Simulation summary

Within mBEEF, V3NbN4 in I4/mmm is found to have an electronic DOS in a window of about ±0.2 eV centered on the Fermi energy of 0.788 states/eV per atom.
Mg3Er in Fm-3m was studied in hybrid DFT (HSE06), where its total magnetic moment per atom equals 0.78 μ_B/atom.
Within DFT (PBEsol), TaS in P-6m2 is found to have an electronic DOS in a window of about ±0.2 eV centered on the Fermi energy of 0.594 states/eV per atom, a Fermi-surface average of vF of 6.543 10⁵ m/s, an isotropic shear modulus μ (Hill approximation) of 101.3 GPa, a Young's modulus E in the Hill approximation of 263.0 GPa, a C11 of 315.5 GPa and a C12 of 142.9 GPa.
Within PBEsol+DMFT, AuNb3 in Cmmm is found to have a highest long-lived on-site d-electron moment in the paramagnetic (PM) phase of 0.090 μB, a largest instantaneous d-shell moment m_inst of 1.749 μB and a quasiparticle mass renormalization of 1.102.
Y8Si5C in I-4 was studied in DFT (r2SCAN), where its length of lattice vector a equals 8.583 Å, its unit-cell parameter c equals 8.860 Å, its crystallographic density Dx equals 4.395 g/cc, its mean NN distance equals 2.735 Å, its d_min(Y–first shell) equals 2.558 Å and its maximum distance from Y to its first-shell neighbors equals 3.628 Å.
Ag5Fe4 in I4/mmm was studied in DFT (r2SCAN) (remark: without LO-TO splitting), where its maximum zone-center phonon frequency (no LO-TO splitting) equals 270 cm⁻¹.
Within hybrid DFT (HSE06), alpha-SnS in Pnma is found to have a calculated VBM–CBM gap of 1.38 eV. In experiments on it, the band gap is 1.07 eV (orthorhombic, ceramic).
InPt2Sc3 in P4/mmm was studied in MACE-MPA-0 (machine-learned potential), where its C44 equals 51.42 GPa, its polycrystalline Poisson's ratio ν (Hill average) equals 0.334, its longitudinal wave speed cL in a polycrystal equals 4.009 km/s, its S-wave velocity of the polycrystalline material equals 2.000 km/s and its Debye temperature from elastic constants equals 248.0 K.
CdZn5S6 in R3m was studied in DFT (r2SCAN), where its min. optical phonon freq. at Γ (imag. as negative) equals 34.60 cm⁻¹, its average κL at 300 K equals 12.49 W/m-K, its lattice thermal conductivity perpendicular to the c axis at 300 K equals 14.16 W/m-K, its lattice thermal conductivity parallel to c (300 K) equals 9.147 W/m-K and its κl,avg (300 K, no isotope scattering) equals 13.24 W/m-K.
Within PET-OMat-S (machine-learned potential), Ga2BP3 in P3m1 (-1.5% biaxial strain in the (0001) plane) is found to have an average κL at 300 K of 30.90 W/m-K, a lattice thermal conductivity perpendicular to the c axis at 300 K of 31.20 W/m-K, a lattice thermal conductivity parallel to c (300 K) of 30.28 W/m-K and a κl,avg (300 K, no isotope scattering) of 32.48 W/m-K.
SiO2 in I-4 was studied in DFT (r2SCAN), where its average volume per atom equals 15.9 Å³/atom. Measurements on SiO2 (P3121) find a volume of 12.58 Å³/atom (diffraction).
SnPb2SSe2 in P-3m1 was studied in DFT (r2SCAN), where its average volume per atom equals 27.8 Å³/atom.
Within DFT (PBEsol), PdRb2O2 in Cmc2_1 is found to have a calculated direct band gap of 1.188 eV.
Within hybrid DFT (HSE06), MoHfTa2P4 in P3m1 is found to have an average volume per atom of 15.8 Å³/atom.
Pd3Zr in I4/mmm was studied in EAM (force field), where its min. optical phonon freq. at Γ (imag. as negative) equals 118.1 cm⁻¹.
Within DFT-LDA, Cu2PbO3 in Cmmm (on the lattice of BaCu2O3) is found to have a min. optical phonon freq. at Γ (imag. as negative) of -182.8 cm⁻¹.
Within HISS, ScKSe2 in R-3m is found to have a calculated direct band gap of 3.638 eV.
wurtzite InP in P6_3mc (-2.4% biaxial strain in the (11-20) plane) was studied in DFT (PBEsol) (remark: doubtful), where its average high-frequency dielectric constant equals 11.00 and its n∞ (orientational average) equals 3.317. Experimentally, unstrained InP (F-43m) has an electronic permittivity of 9.61 (300 K) and a refractive index of 3.37.
Ti2SiGe in P2/m was studied in PET-OMAD-S (machine-learned potential), where its min. optical phonon freq. at Γ (imag. as negative) equals 127.4 cm⁻¹.
MgCu5 in P-62m was studied in DFT (PBEsol), where its resistivity ρ at 300 K equals 3.6 μΩ cm.
Ti2Hf2CN2 in Imm2 was studied in r2SCAN+SOC, where its electronic DOS in a window of about ±0.2 eV centered on the Fermi energy equals 0.523 states/eV per atom.
Within DFT (PBEsol), Nb3CrC4 in Pm-3m (-1% biaxial strain in the (001) plane) is found to have an average volume per atom of 10.4 Å³/atom.
Within vdW-DF3-opt2, Pt2IrAg in Pmmm is found to have an electronic DOS in a window of about ±0.2 eV centered on the Fermi energy of 1.308 states/eV per atom and a Fermi-surface average of vF of 2.593 10⁵ m/s.
Within r2SCAN+D3(BJ)+SOC, AlVNb6 in Pm-3 is found to have an average volume per atom of 17.0 Å³/atom.
InAu2Ba in R-3m was studied in MS1, where its formation energy from the elements equals -0.64 eV per atom.
BaLiCu2 in R3m was studied in DFT (r2SCAN), where its average volume per atom equals 23.1 Å³/atom.
Pb2RbCsCl6 in Pmn2_1 was studied in DFT (r2SCAN), where its S-wave velocity of the polycrystalline material equals 1.403 km/s and its Debye temperature from elastic constants equals 146.1 K.
Within r2SCAN+rVV10, RuNa2Cl6 in R-3 (on the lattice of Na2RuBr6) (remark: doubtful: the run may have ended in a false, metastable or unconverged electronic or spin state) is found to have a calculated VBM–CBM gap of 0.00 eV.
Within BEEF-vdW, Hg2Mg3S2Te3 in Imm2 is found to have an average electron effective mass of 0.09 m0.
WVCN in Pmn2_1 was studied in DFT (r2SCAN) (remark: doubtful), where its resistivity ρ at 300 K equals 21.4 μΩ cm.
Within DFT (r2SCAN), ZnPdRhGe in P4mm is found to have an in-plane ρλ product of 10.55 10⁻¹⁶ Ω m² and a ρλ along the c-axis of 20.68 10⁻¹⁶ Ω m².
hexagonal SnNi3 was studied in RPA@r2SCAN, where its formation energy from the elements equals -0.20 eV per atom. Measurements on it find a formation enthalpy of -99.6 kJ/mol, or -0.258 eV/atom (LT, 298 K, nominal composition Ni0.74Sn0.26, tin solution calorimetry).